First-principles data

When triclinic C4H4TlI3N2 (space group No. 2) (under 4 GPa) is calculated with HSEsol, the theoretical minimum vertical band gap is 2.293 eV. We ran r²SCAN+D3(BJ) on PdO2F5 (space group P1) (+1.2% uniaxial strain along [001]) and found that its atomic volume is 12.3 Å³/atom. Measurements on C6H6F8O6 (C2/c) at ambient pressure find a volume of 11.06 Å³/atom (293 K, diffraction). When monoclinic C6H6F8O6 (space group No. 15) (under 1 GPa) is calculated with rVV10, the atomic volume is 9.6 Å³/atom. When tetragonal TiAu2Zn (space group No. 123) is calculated with WC, the net spin moment is 0.22 μ_B/atom. When orthorhombic Ta2Cd (space group No. 69) is calculated with GGA-PBEsol, the lowest zone-center optical phonon frequency (negative if imaginary) is 59.25 cm-1. When hexagonal Y2TiAu6 (space group No. 191) is calculated with LDA, the net spin moment is 0.00 μ_B/atom. When monoclinic Ba4ZnAg2Al (space group No. 8) is calculated with optPBE-vdW (remark: doubtful: it includes the strain energy of another functional's geometry), the ΔE relative to the Pmm2 ordered structure (50% unlike pairs) is 1.244 meV atom⁻¹. We ran GGA-PBEsol on trigonal CoMn (space group No. 164) and found that its net spin moment is 1.69 μ_B/atom.